Simulation summary

SnNbCl7 in Cm / r²SCAN+rVV10 with independent particles and HSE06's gap / electronic permittivity by independent particles: 4.49 / spread of the onset of absorption between polarisations: 0.09 eV / limiting solar efficiency of a film 500 nm thick: 10.3 % / absorption coefficient at 589 nm: 0.00 per μm
Cs2TeF6 in Fm-3m / HSE06 / calculated band gap: 5.42 eV
YMgPdSn in F-43m / r2SCAN / density: 6.55 g/cm³ / cohesive energy: 3.93 eV/atom / states at Fermi level: 0.345 per eV per atom
ZrVO3(PO4) in P-3 / PBEsol / static permittivity: 11.2
RbAgCdTe2 in Pnma, temperature: 300 / Boltzmann equation in PET-MAD, on a structure that the potential relaxed and DFT didn't / share of the lattice thermal conductivity that is tunnelling between modes at 300 K by the Boltzmann equation in a learned potential: 25 % / share of the heat-carrying phonons' scattering that is by four-phonon collisions at 300 K by the Boltzmann equation in a learned potential: 14 % / free path beyond which half of the heat is carried at 300 K by the Boltzmann equation in a learned potential: 9.5 nm
Nb5Pt3 in C2 / r2SCAN / energy of formation: -0.53 eV per atom
VSbO4 (vanadium antimonate) in C2 / at 0 K, r²SCAN / largest clamped Pockels coefficient r: 15.68 pm/V / largest clamped n³r: 236.3 pm/V / clamped n³r over the permittivity along the field in the best direction: 11.26 pm/V
ordered Na0.5Li0.5SbO3 in R3 / r2SCAN / net moment: 0.00 μB per atom
ThFe2Si2 in I4/mmm / r2SCAN / energy of formation: -0.54 eV per atom
KBaCu4As4 in Cmmm / r²SCAN+rVV10 / net moment: 0.00 μB per atom
Rb2LiAlCl6 in Fm-3m / LDA / depth of absorption at 30.4 nm by TDDFT: 96.6 nm / depth of absorption at 58.4 nm by TDDFT: 8.4 nm / reflectance at 30.4 nm by TDDFT: 0.52 % / reflectance at 58.4 nm by TDDFT: 12.4 % / depth of absorption at 30.4 nm over that at 58.4 nm: 11.6
RaBaI2F2 in P4mm / HSE06 / calculated least direct gap: 5.15 eV
BaTiS3 (barium titanium trisulfide) in Cmc21 / r²SCAN+rVV10 / density: 4.09 g/cm³ / energy above competing phases: -26 meV/atom / cohesive energy: 5.25 eV/atom
CuPt-type In0.5Ga0.5P / r2SCAN / net moment: 0.00 μB per atom
SrCaTi2O6 in Pmc21 / r²SCAN+rVV10 / density: 4.61 g/cm³ / energy above competing phases: 14 meV/atom / cohesive energy: 6.61 eV/atom
cubic Laves phase LuCo2 in Fd-3m / a learned potential, at 300 K with vibrations, on a structure that the potential relaxed and DFT didn't / volume at 300 K with vibrations by a learned potential: 14.92 Å³ per atom [observed: volume 15.06 Å³/atom (diffraction)]
KSbTe2 in R-3m / r2SCAN / volume: 35.9 Å³ per atom
NaSb(CO3)2 in R-3 / r2SCAN / density: 3.64 g/cm³ / energy above competing phases: 39 meV/atom / cohesive energy: 5.09 eV/atom
AgTe2 in Pnnm / r2SCAN / density: 6.82 g/cm³ / energy above competing phases: 13 meV/atom / cohesive energy: 2.51 eV/atom / states at Fermi level: 0.49 per eV per atom
LiBeP in P4/nmm / HSE06 / calculated least direct gap: 2.24 eV
Li3CuS2 in Ibam / HSE06 / calculated band gap: 3.06 eV
BaSrBiTaO6 in P21 / HSE06 / volume: 16.2 Å³ per atom
wolframite-type ScNbO4 in P2/c / HSE06, on the structure from r²SCAN+rVV10, of the electrons alone, at long wavelengths / refractive index in HSE06: 2.145 / birefringence in HSE06: 0.112
Ge2SCl2 in Cmcm / r²SCAN+rVV10 / volume: 27.9 Å³ per atom
CuAu3S2 in R-3m / r²SCAN+rVV10 / net moment: 0.00 μB per atom
La2Ir3Al9 in Cmcm / r²SCAN, quasi-harmonic to first order / mean linear thermal expansion at 300 K by r2SCAN: 8.9 10⁻⁶/K / mean linear thermal expansion from 300 to 1000 K by r2SCAN: 9.6 10⁻⁶/K / mean Grüneisen parameter at 300 K by r2SCAN: 1.56 / thermal pressure coefficient at 300 K by r2SCAN: 3.36 MPa/K
Li2Zr5S8 in C2/m / r2SCAN / density: 4.35 g/cm³ / energy above competing phases: 36 meV/atom / cohesive energy: 5.46 eV/atom / states at Fermi level: 0.41 per eV per atom
MoPb12S2 in R3m / r²SCAN+rVV10 / highest plasma frequency of any direction: 8.26 eV / difference between the highest and the lowest plasma frequency: 6.67 eV
Nd2Ni3As4 in C222 / r2SCAN / volume: 17.9 Å³ per atom
AlPBr4Cl4 in F-43m / r²SCAN+D4 / net moment: 0.00 μB per atom
RbCaIrH6 in P3m1 / evGW0 / calculated band gap: 5.56 eV
KNa(OCN)2 in R3m / r2SCAN / density: 1.83 g/cm³ / cohesive energy: 5.09 eV/atom